Calculated properties

1. rhombohedral Ba$_{3}$Lu$_{4}$O$_{9}$ (R3, #146), -1.2% equibiaxial strain in (10-10): HSE06 theoretical VBM–CBM gap 5.05 eV [experiment: unstrained Ba3Lu4O9 (R3): band gap 5.64 eV (powder, diffuse reflectance)]
2. rhombohedral AuAlS$_{2}$ (R-3m, #166): evGW@r2SCAN theoretical VBM–CBM gap 2.56 eV
3. tetragonal NaBaSeF (P4/nmm, #129): GW (G0W0@HSE06) theoretical VBM–CBM gap 4.95 eV
4. orthorhombic Si$_{3}$C (Pmn2$_{1}$, #31), -1% equibiaxial strain in (100): MS-B86bl theoretical VBM–CBM gap 0.00 eV
5. monoclinic WMo$_{2}$S$_{2}$Se$_{4}$ (Cm, #8), +1.2% axial strain in the [010] direction: HSE06+D3(BJ) theoretical VBM–CBM gap 1.43 eV
6. orthorhombic MgLaScPt$_{2}$ (F222, #22): AM05 theoretical VBM–CBM gap 0.00 eV
7. rhombohedral lithium niobate (R3c, #161): MS2 theoretical VBM–CBM gap 3.55 eV [experiment: optical gap 3.9 eV (single crystal, 298 K, approximate, absorption edge near 320 nm, undoped, unreduced)]
8. monoclinic La$_{2}$Pd$_{4}$Pt$_{3}$AuAg$_{2}$ (Pm, #6): HSE06 theoretical VBM–CBM gap 0.00 eV
9. orthorhombic Cs$_{2}$AgTaSe$_{4}$ (Fddd, #70): r²SCAN theoretical VBM–CBM gap 2.47 eV
10. HfS2 (P21/c): DD-RSH-CAM theoretical VBM–CBM gap 1.72 eV [experiment: HfS2 (CdI2-type layered hexagonal, P-3m1): band gap 2.01 eV (single crystal, 300 K, optical absorption)]
11. orthorhombic IrRhIn$_{2}$ (Pmmm, #47): HSE06 theoretical VBM–CBM gap 0.00 eV
12. monoclinic CrCuTe$_{4}$ (P2/m, #10), -3% equibiaxial strain in (100): HSE06 theoretical VBM–CBM gap 0.00 eV
13. cubic Cs$_{3}$TeO$_{4}$F (P-43m, #215), +1.5% equibiaxial strain in (111): HSEsol+SOC theoretical VBM–CBM gap 4.94 eV
14. orthorhombic Hf$_{3}$SiO$_{8}$ (Immm, #71): DD-r2SCANH theoretical VBM–CBM gap 5.40 eV
15. tetragonal ScGaAl$_{2}$N$_{4}$ (P-42m, #111), (001) biaxial strain, ε$_{∥}$ = +1.5%, ε$_{⊥}$ = 0: DD-PBE0 theoretical VBM–CBM gap 4.17 eV
16. rhombohedral Sc$_{3}$GaAlN$_{5}$ (R3m, #160), -3% axial strain in the [0001] direction: r²SCAN theoretical VBM–CBM gap 2.99 eV
17. tetragonal Ti$_{3}$Cu$_{4}$ (I4/mmm, #139), -2% equibiaxial strain in (001): HSE06 theoretical VBM–CBM gap 0.00 eV
18. monoclinic CsKH$_{2}$S$_{2}$ (Pm, #6), -2% equibiaxial strain in (100): HSE06 theoretical VBM–CBM gap 4.10 eV
19. tetragonal CaIrSn (P4/nmm, #129), +3% equibiaxial strain in (001): WC theoretical VBM–CBM gap 0.00 eV
20. CsGaTe2 (C2/c): DD-r2SCANH theoretical VBM–CBM gap 2.82 eV
21. rhombohedral zinc silicon nitride (R-3m, #166), +1% axial strain in the [0001] direction: r²SCAN theoretical VBM–CBM gap 2.86 eV
22. trigonal CsScGeBr$_{6}$ (P312, #149), [11-20], [0001] shear strain component = +1.5%: HISS+SOC theoretical VBM–CBM gap 4.29 eV
23. rhombohedral CsInS$_{2}$ (R-3m, #166), in the unit cell of TlInS$_{2}$: vdW-DF2 theoretical VBM–CBM gap 1.42 eV
24. trigonal RbGaPH (P3m1, #156): LDA theoretical VBM–CBM gap 1.52 eV